First-principles data

Measurements on BaSe (Fm-3m) find a = 6.6 Å. We ran r²SCAN+D4 on rock-salt BaSe (space group Fm-3m) and found that its lattice constant a is 6.627 Å.